crystal & space group & system & experiment & method & remark & result \\
\hline
InAl₅PAs₅ & Pmm2, orthorhombic & - & - & DFT (LDA) & - & theoretical Eg^dir 1.287 eV \\
GaNbO₄ & F-43m, cubic & - & - & DFT-HSE06 & - & theoretical Eg^dir 6.568 eV; modulus of rigidity (Hill average) 18.72 GPa; E_Hill 52.78 GPa; C11 112.4 GPa; C12 89.24 GPa; C44 25.81 GPa \\
CaCdZnO₃ & P2₁/m, monoclinic & - & - & HSEsol & - & theoretical Eg^dir 2.838 eV \\
HgMgSe2 & Pmc21 & - & - & r²SCAN0 & - & theoretical Eg^dir 2.456 eV \\
TiSi₂C₃ & P3m1, trigonal & +0.5% biaxial strain parallel to (10-10) & - & DFT-HSE06 & - & theoretical Eg^dir 2.042 eV \\
KRbRuSe₂Cl₄ & I-4m2, tetragonal & - & - & DFT-HSE06 & - & theoretical Eg^dir 0.969 eV \\
AgCu2PS4 & Pmn21 & +2.4% uniaxial strain along [010], other dimensions held & - & BEEF-vdW & - & theoretical Eg^dir 1.170 eV \\
LaAuO2 & R-3m & - & - & DFT-HSE06 & - & theoretical Eg^dir 3.897 eV \\
In₄Ga₃P₂As₅ & R3m, rhombohedral & - & - & HSE12+SOC & - & theoretical Eg^dir 0.574 eV \\
Ba3P2O2Te6 & P-3m1 & - & - & HSE03 & - & theoretical Eg^dir 0.277 eV \\
bridgmanite (MgSiO3) & Pnma & - & MgSiO3 (enstatite, Pbca): band gap 8.8 eV (300 K, normal-incidence specular reflectance) & PBEsol+D3(BJ) & - & theoretical Eg^dir 6.175 eV \\
GaAl₄BAs₆ & Cm, monoclinic & fixed GaAl₄BP₆ cell & - & LC-ωPBE & - & theoretical Eg^dir 5.962 eV \\
TeO₂ & C2, monoclinic & -3% biaxial strain parallel to (100) & unstrained TeO2 (alpha-TeO2 (paratellurite), P41212): smallest direct gap 3.79 eV (powder, diffuse reflectance spectroscopy) & DFT-HSE06 & - & theoretical Eg^dir 4.465 eV \\
LaBi₂O₄Br & P4/mmm, tetragonal & fixed YBi₂O₄Br cell & - & DFT-HSE06 & - & theoretical Eg^dir 2.929 eV \\
KAlSbH & R3m, rhombohedral & -1% biaxial strain parallel to (0001) & - & M06-2X & - & theoretical Eg^dir 4.589 eV \\
RbLiWO₄ & I-4, tetragonal & - & - & DFT-HSE06 & - & theoretical Eg^dir 6.391 eV \\
RbScO₂ & P6₃/mmc, hexagonal & +2% uniaxial strain parallel to [1-100] & - & CAM-B3LYP & - & theoretical Eg^dir 8.700 eV; strain energy 3.661 meV atom⁻¹; longitudinal stress in uniaxial tension (+) or compression (−) 3.946 GPa \\
CdI2-type HfSe₂ & - & - & smallest direct gap 2.02 eV (1T, reflectivity) & r²SCAN0 & - & theoretical Eg^dir 3.154 eV \\
LaBrI₂ & Cmcm, orthorhombic & -3% biaxial strain parallel to (010) & - & HSE06+D3 & - & theoretical Eg^dir 3.122 eV; strain energy 15.15 meV atom⁻¹; average in-plane stress (σxx + σyy)/2 (tensile > 0) -2.217 GPa \\
BeCuP & F-43m & - & - & PBEsol+D3(BJ) & - & theoretical Eg^dir 1.636 eV \\
Zn₇S₃Te₄ & Imm2, orthorhombic & [001], [100] shear strain component = +3% & - & DFT-HSE06 & - & theoretical Eg^dir 1.548 eV; strain energy 2.529 meV atom⁻¹; shear stress component 1.087 GPa \\
LiSnF3 & R3m & on the lattice of LiGeF3 & - & MS2 & - & theoretical Eg^dir 3.949 eV \\
Cs3F2Br & P-3m1 & -1.5% biaxial strain in the (10-10) plane & - & DFT-HSE06 & - & theoretical Eg^dir 5.476 eV \\
SrMg₂P₂O₈ & P-3, trigonal & - & - & mBEEF & - & theoretical Eg^dir 5.709 eV \\
In2S2Se & R-3m & - & - & SG4 & - & theoretical Eg^dir 0.730 eV \\
NaLa₂AgTe₄ & P2/m, monoclinic & - & - & B3LYP & - & theoretical Eg^dir 2.625 eV \\
ordered Ga₀.₄In₀.₄Al₀.₂N & R-3m, rhombohedral & - & - & DFT (LDA) & - & theoretical Eg^dir 1.340 eV \\
RaCd₂As₂ & P-3m1, trigonal & - & - & DFT-PBEsol & doubtful: the gap is so narrow that the bands may be crossed or inverted & theoretical Eg^dir 0.038 eV \\
CdHe2TiF6 & Fm-3m & - & - & DFT-HSE06 & - & theoretical Eg^dir 7.136 eV \\
YHf₂TaO₈ & I-4m2, tetragonal & - & - & DD-RSH-CAM & - & theoretical Eg^dir 5.865 eV \\
Ba₂SrV₂O₈ & R-3m, rhombohedral & - & - & DD-RSH-CAM & - & theoretical Eg^dir 7.504 eV \\
LuTlS₂ & R-3m, rhombohedral & - & - & TPSS & - & theoretical Eg^dir 2.469 eV \\